aluminum nitride (AlN) (F-43m), pressurized to 3 GPa by GGA-PBEsol -> lattice thermal conductivity (κ_xx + κ_yy + κ_zz)/3 at room temperature 309.5 W m-1 K-1, Tr(κ_L)/3 at room temperature with zero isotopic mass variance 310.1 W m-1 K-1 [lab value: AlN (phase not stated) at ambient pressure: thermal conductivity 181 W/(m K) (ceramic, sintered with 8% YF3, yttrium aluminate second phase)]
wurtzite BAs (P63mc) by PET-MAD-S 1.6 (machine-learned potential) -> lattice thermal conductivity (κ_xx + κ_yy + κ_zz)/3 at room temperature 961.3 W m-1 K-1, basal-plane (⊥ c) lattice thermal conductivity at room temperature 1014 W m-1 K-1, c-axis lattice thermal conductivity at room temperature 855.3 W m-1 K-1, Tr(κ_L)/3 at room temperature with zero isotopic mass variance 1087 W m-1 K-1 [lab value: BAs (F-43m): thermal conductivity 1320 W/(m K) (295 K), thermal conductivity 1500 W/(m K) (295 K, nanosecond TDTR); BAs (zincblende, F-43m): thermal conductivity 1300 W/(m K) (single crystal, 298 K)]
2H-copper aluminum oxide by PET-OMAD-S (machine-learned potential) -> lattice thermal conductivity (κ_xx + κ_yy + κ_zz)/3 at room temperature 47.49 W m-1 K-1, basal-plane (⊥ c) lattice thermal conductivity at room temperature 47.08 W m-1 K-1, c-axis lattice thermal conductivity at room temperature 48.31 W m-1 K-1, Tr(κ_L)/3 at room temperature with zero isotopic mass variance 47.99 W m-1 K-1 [lab value: CuAlO2 (delafossite, R-3m): thermal conductivity 3.5 W/(m K) (298 K), thermal conductivity 3.5 W/(m K) (298 K, bulk material)]
chalcopyrite magnesium silicon arsenide (I-42d), -1% biaxial strain parallel to (110) by PET-OMat-S+D3(BJ) (machine-learned potential) -> lattice thermal conductivity (κ_xx + κ_yy + κ_zz)/3 at room temperature 8.316 W m-1 K-1, basal-plane (⊥ c) lattice thermal conductivity at room temperature 8.386 W m-1 K-1, c-axis lattice thermal conductivity at room temperature 8.176 W m-1 K-1, Tr(κ_L)/3 at room temperature with zero isotopic mass variance 8.395 W m-1 K-1
Si3GeO8 (R-3) by GGA-PBEsol (remark: doubtful: two programs disagree under PBEsol) -> lattice thermal conductivity (κ_xx + κ_yy + κ_zz)/3 at room temperature 15.01 W m-1 K-1, c-axis lattice thermal conductivity at room temperature 17.45 W m-1 K-1, Tr(κ_L)/3 at room temperature with zero isotopic mass variance 15.31 W m-1 K-1
magnesium telluride (MgTe) (Fm-3m), pressurized to 1 GPa by r2SCAN meta-GGA -> lattice thermal conductivity (κ_xx + κ_yy + κ_zz)/3 at room temperature 6.168 W m-1 K-1, Tr(κ_L)/3 at room temperature with zero isotopic mass variance 6.290 W m-1 K-1
zinc tin phosphide (ZnSnP2) (P-4m2) by r2SCAN meta-GGA -> lattice thermal conductivity (κ_xx + κ_yy + κ_zz)/3 at room temperature 46.45 W m-1 K-1, basal-plane (⊥ c) lattice thermal conductivity at room temperature 47.77 W m-1 K-1, c-axis lattice thermal conductivity at room temperature 43.82 W m-1 K-1, Tr(κ_L)/3 at room temperature with zero isotopic mass variance 55.23 W m-1 K-1 [lab value: ZnSnP2 (I-42d): thermal conductivity 4.2 W/(m K) (polycrystal, 300 K, flash thermal diffusivity)]
Al2AsSb (R3m), -0.5% uniaxial strain along [11-20] by PET-MAD-S 1.6 (machine-learned potential) -> lattice thermal conductivity (κ_xx + κ_yy + κ_zz)/3 at room temperature 37.81 W m-1 K-1, basal-plane (⊥ c) lattice thermal conductivity at room temperature 40.39 W m-1 K-1, c-axis lattice thermal conductivity at room temperature 32.65 W m-1 K-1, Tr(κ_L)/3 at room temperature with zero isotopic mass variance 38.47 W m-1 K-1
LiMgBN2 (I-4m2) by PET-OMAD-S (machine-learned potential) -> lattice thermal conductivity (κ_xx + κ_yy + κ_zz)/3 at room temperature 27.06 W m-1 K-1, basal-plane (⊥ c) lattice thermal conductivity at room temperature 30.25 W m-1 K-1, c-axis lattice thermal conductivity at room temperature 20.67 W m-1 K-1, Tr(κ_L)/3 at room temperature with zero isotopic mass variance 27.75 W m-1 K-1
dipotassium diselenide (KSe) (P-6m2) by PET-MAD-S 1.6 (machine-learned potential) -> lattice thermal conductivity (κ_xx + κ_yy + κ_zz)/3 at room temperature 0.858 W m-1 K-1, basal-plane (⊥ c) lattice thermal conductivity at room temperature 0.974 W m-1 K-1, c-axis lattice thermal conductivity at room temperature 0.625 W m-1 K-1, Tr(κ_L)/3 at room temperature with zero isotopic mass variance 0.865 W m-1 K-1
calcium fluoride (CaF2) (Fm-3m) by PET-OMat-S (machine-learned potential) -> lattice thermal conductivity (κ_xx + κ_yy + κ_zz)/3 at room temperature 7.207 W m-1 K-1, Tr(κ_L)/3 at room temperature with zero isotopic mass variance 7.233 W m-1 K-1 [lab value: thermal conductivity 9.71 W/(m K) (cubic, single crystal, 309 K)]
NbVFe2Sb2 (P-4m2) by PET-OMat-S (machine-learned potential) -> lattice thermal conductivity (κ_xx + κ_yy + κ_zz)/3 at room temperature 17.37 W m-1 K-1, basal-plane (⊥ c) lattice thermal conductivity at room temperature 17.66 W m-1 K-1, c-axis lattice thermal conductivity at room temperature 16.81 W m-1 K-1, Tr(κ_L)/3 at room temperature with zero isotopic mass variance 17.50 W m-1 K-1
B20 RuGe, +2.25% biaxial strain parallel to (111) by PET-OMat-S (machine-learned potential) -> lattice thermal conductivity (κ_xx + κ_yy + κ_zz)/3 at room temperature 3.932 W m-1 K-1, basal-plane (⊥ c) lattice thermal conductivity at room temperature 3.826 W m-1 K-1, c-axis lattice thermal conductivity at room temperature 4.144 W m-1 K-1, Tr(κ_L)/3 at room temperature with zero isotopic mass variance 3.992 W m-1 K-1
Al2PSb (R3m) by PET-OMAD-S+D3(BJ) (machine-learned potential) -> lattice thermal conductivity (κ_xx + κ_yy + κ_zz)/3 at room temperature 24.43 W m-1 K-1, basal-plane (⊥ c) lattice thermal conductivity at room temperature 25.89 W m-1 K-1, c-axis lattice thermal conductivity at room temperature 21.53 W m-1 K-1, Tr(κ_L)/3 at room temperature with zero isotopic mass variance 24.70 W m-1 K-1
GaAl2N3 (I-4m2), at 3 GPa by PET-OMat-S (machine-learned potential) -> lattice thermal conductivity (κ_xx + κ_yy + κ_zz)/3 at room temperature 116.1 W m-1 K-1, basal-plane (⊥ c) lattice thermal conductivity at room temperature 136.7 W m-1 K-1, Tr(κ_L)/3 at room temperature with zero isotopic mass variance 122.0 W m-1 K-1
In4PSb3 (P-4m2) by GGA-PBEsol (remark: doubtful: two programs disagree under PBEsol) -> lattice thermal conductivity (κ_xx + κ_yy + κ_zz)/3 at room temperature 8.416 W m-1 K-1, basal-plane (⊥ c) lattice thermal conductivity at room temperature 9.088 W m-1 K-1, c-axis lattice thermal conductivity at room temperature 7.072 W m-1 K-1, Tr(κ_L)/3 at room temperature with zero isotopic mass variance 8.455 W m-1 K-1